crystal & space group & case & functional & remark & result & experiment \\
\hline
silver chromium thiophosphate (AgCrP$_{2}$S$_{6}$) & P2/c & - & r2SCAN+rVV10 & not the ground state & volume 20.4 Å³ per atom & volume = 20.32 Å³/atom (diffraction) \\
vanadium dioxide (VO$_{2}$) & P$\bar{1}$ & (100) surface plane, thickness t = 13.8 Å & HSE06 hybrid DFT & - & net moment 0.33 μB per atom & - \\